When Xe (solid) at ambient pressure is measured, the band gap is 9.28 eV (ionization to conduction band bottom). With HISS, we obtain for Xe (Im-3m) (at 1 GPa) a calculated band-gap energy of 7.90 eV. With WC, we obtain for FeB (P-6m2) (+0.75% [1-100] uniaxial strain) a density of states N(E) averaged over approximately EF ± 0.2 eV of 0.448 states/eV per atom and a mean carrier speed at the Fermi energy of 3.597 10⁵ m/s. Calculations on C5N4 (R3c) ((11-20)-plane biaxial strain: +3%, cell clamped out of plane) with r2SCAN+D3(BJ) yield a median optical transition energy E_med of 8.574 eV. With HSE06, we obtain for Hf2CoCu3Al2 (P3m1) (+1.6% uniaxial deformation along [11-20], cell otherwise fixed) a density of states N(E) averaged over approximately EF ± 0.2 eV of 0.408 states/eV per atom, a total energy per atom referenced to zero strain of 2.878 meV per atom and a stress along the uniaxial loading direction (positive for tension) of 3.792 GPa. With optB88-vdW, we obtain for Ge3S4Te2 (P-3m1) (remark: doubtful: it includes the strain energy of another functional's geometry) a formation enthalpy of -0.23 eV atom⁻¹. Calculations on Cu2TeSe6 (P-31m) with HSE06 yield a calculated band-gap energy of 0.00 eV. With OFR2, we obtain for TaMoCo4Al2 (P4/mmm) a formation enthalpy of -0.38 eV atom⁻¹. With MACE-MPA-0 (machine-learned potential), we obtain for Ru9Pt (P-6m2) an elastic stiffness constant C44 of 155.3 GPa, a νH of 0.262, a longitudinal acoustic velocity (polycrystalline average) of 6.699 km s⁻¹, an aggregate shear-wave velocity VS of 3.803 km s⁻¹ and a Debye temperature derived from elastic moduli of 522.0 K. In experiments on InAs (F-43m) at ambient pressure, the Poisson's ratio is 0.28 (polycrystal), the longitudinal speed of sound is 4.2 km/s, the transverse speed of sound is 2.35 km/s and the Debye temperature is 249 K (bulk value). Calculations on rock-salt InAs (Fm-3m) (pressurized to 1 GPa) with vdW-DF-C09 yield an elastic stiffness constant C44 of 17.28 GPa, a νH of 0.320, a longitudinal acoustic velocity (polycrystalline average) of 4.040 km s⁻¹, an aggregate shear-wave velocity VS of 2.079 km s⁻¹ and a Debye temperature derived from elastic moduli of 243.5 K. Calculations on Mg2Mn2S3Te (R3m) with r2SCAN yield a total magnetic moment per atom of 1.25 μB per atom. With sX-LDA, we obtain for B2 YPd a density of states N(E) averaged over approximately EF ± 0.2 eV of 0.567 states/eV per atom and a mean carrier speed at the Fermi energy of 7.704 10⁵ m/s. Calculations on Rb2LiAuH6 (I4/mmm) (+0.5% [100] uniaxial strain) with r2SCAN (remark: doubtful) yield a directionally averaged hole effective mass (harmonic mean) of 0.881 mₑ. In the lab, unstrained Fe2Si (P-3m1) shows a = 3.978, c = 5.069 Å (single crystal, single-crystal X-ray diffraction). In the lab, unstrained Fe2Si (phase not stated) shows a density of 7 g/cm³. With PBEsol, we obtain for Fe2Si (P-3m1) (+1% isotropic strain within the (0001) plane) an a of 3.923 angstrom, a c-axis lattice parameter of 4.749 angstrom, a density of 7.332 g/cm3, an average distance from each atom to its closest neighbor of 2.366 angstrom, a shortest Fe–X distance (X in the first shell) of 2.361 angstrom and a maximum first-shell bond length around iron of 2.421 angstrom. With r2SCAN, we obtain for Pb2BiTaO6 (Pmm2) a mean atomic volume of 16.9 Å³ per atom. Calculations on YAuOS (Cmme) ((001)-plane biaxial strain: +2%, cell clamped out of plane) with r2SCAN yield an electron effective mass of 1.03 mₑ. Calculations on BeMg4Te5 (I-4) with PET-MAD-S 1.6 (machine-learned potential) yield an elastic stiffness constant C44 of 21.87 GPa, a νH of 0.317, a longitudinal acoustic velocity (polycrystalline average) of 3.884 km s⁻¹, an aggregate shear-wave velocity VS of 2.012 km s⁻¹ and a Debye temperature derived from elastic moduli of 212.9 K.